Calculated properties

Within DFT-LDA, tetragonal Nb₄N₃ is found to have a volume of 11 Å³ per atom.
Within DFT (PBEsol), CaZn₂NSb (Pmmm) is found to have a volume of 17 Å³ per atom.
TiMoN2 (P-3m1) was studied in DFT (PBE), where its volume equals 10 Å³ per atom.
MgFeO₃ (R3̄) was studied in DFT (PBE), where its volume equals 10 Å³ per atom.
hexagonal La2O3 (P-3m1) (-2% biaxial strain in the (0001) plane) was studied in PET-MAD-S 1.6+D3(BJ) (machine-learned potential), where its volume equals 16 Å³ per atom. In the lab, unstrained La2O3 (Ia-3) shows a volume of 18.62 Å³/atom (diffraction).
Within DFT (PBE), MgFeF₄ (Cmmm) is found to have a volume of 12 Å³ per atom.
Within r2SCAN meta-GGA, TiTaCN (R3m) (at 2 GPa) is found to have a volume of 10 Å³ per atom.
Tl2Ba2CuO6 (I4/mmm) was studied in MACE-MPA-0 (machine-learned potential), where its volume equals 17 Å³ per atom. Experimentally, Tl2Ba2CuO6 (Cmce) has a volume of 15.87 Å³/atom (diffraction).
Within MACE-MPA-0 (machine-learned potential), NaLiVO₂ (Cm) (under uniaxial strain of +0.75% in the [010] direction) is found to have a volume of 14 Å³ per atom.
Within DFT-LDA, Hf₂CrN₃ (P6̄m2) (at 4 GPa) is found to have a volume of 10 Å³ per atom.
Zr₂Pt₂SSe₇ (P3m1) was studied in PBE+D3(BJ), where its volume equals 22 Å³ per atom.
Within DFT-LDA, InGaPBi (Pmm2) is found to have a volume of 27 Å³ per atom.
Within SevenNet-l3i5 (machine-learned potential), TiTaCSi (R3m) (at 6 GPa) is found to have a volume of 13 Å³ per atom.
Al4P2AsSb (Pmm2) (at 8 GPa) was studied in DFT-LDA, where its volume equals 21 Å³ per atom.
PdMnSbBi (P3m1) (biaxially strained by +1.5% in the (0001) plane) was studied in PET-OMat-S (machine-learned potential), where its volume equals 22 Å³ per atom.
Within PET-OMAD-S (machine-learned potential), Ag₂LaPS₄ (C2/m) is found to have a volume of 19 Å³ per atom.